Computed values

Within r²SCAN, a (10-10) film of NaHg$_{2}$ (around 14 Å in thickness) is found to have a density of states within about 0.2 eV of the Fermi level of 0.395 states/eV per atom. Within revPBE, niobium phosphide (110) [I4$_{1}$md] (3.5 Å thin film) is found to have a work function of 4.14 eV. Within GGA-PBE, the (111) surface of α′-Ag3In [Pm-3m] (7.3 Å film) is found to have a work function of 4.37 eV. Mg$_{3}$Zn$_{2}$O$_{5}$ (100) [C2/m] (13.1 Å thin film) was studied in GGA-PBE, where its surface energy equals 2.30 J/m2. The (100) surface of ZrO2 [P42/nmc] (10.8 Å film) was studied in DFT-LDA, where its calculated smallest direct gap equals 3.425 eV. As measured, ZrO2 (tetragonal, P42/nmc) has a smallest direct gap of 5.87 eV (film, nanostructure, 5 nm layers in Al2O3 nanolaminate, Al2O3 absorption subtracted, optical transmission and reflection). Within GFN1-xTB (tight binding), a neutral Va$_{\mathrm{S}}$ center (site 1 of 3) in W$_{2}$Mo$_{2}$S$_{3}$Se$_{5}$ [Pm] (24 atoms/cell) is found to have a calculated widest gap near the Fermi level of 0.490 eV and a calculated gap between filled and empty levels of 0.490 eV. VTaC$_{2}$ [R-3m] was studied in DFT-LDA, where its formation energy equals -0.56 eV/atom. Within PET-OMAD-S (machine-learned potential), Zn$_{6}$SSe$_{5}$ [Cm] is found to have a bulk modulus of 64 GPa. ZrTi2Si3O12 [P1] was studied in r²SCAN (remark: doubtful: it includes the strain energy of another functional's geometry), where its energy of mixing from TiSiO4 and ZrSiO4 in the P2 structure equals -2.851 meV/atom. Ge4SSe3 [Pmc21] was studied in HSE06@PBE, where its calculated band gap equals 1.24 eV. When GeS0.25Se0.75 (alloy, Pnma) is measured, the band gap is 1.27 eV (nanostructure, diffuse reflectance). Within GGA-PBEsol, MgCdSe$_{2}$ (110) [I-42d] (12.7 Å thin film) is found to have a surface energy of 0.42 J/m2. Si$_{2}$CGe (11-20) [R3m] (3.4 Å thin film) was studied in GGA-PBE, where its electron affinity equals 4.21 eV. Within PET-OMAD-S (machine-learned potential), In$_{4}$AlP$_{4}$As [R3m] is found to have a formation energy of -0.25 eV/atom. K$_{2}$NaInP$_{2}$ [C2/c] was studied in GGA-PBE, where its lattice constant a equals 9.440 Å, its lattice constant b equals 15.04 Å and its lattice constant c equals 6.677 Å. A neutral N$_{\mathrm{i}}$ center in zincblende gallium nitride (32 atoms/cell) was studied in AM05, where its net spin moment of the cell equals 1 μB and its largest spin moment on one atom equals 0.345 μB. Ti3Co2NiSi3 [Amm2] was studied in PET-OMat-S (machine-learned potential), where its formation energy equals -0.78 eV/atom.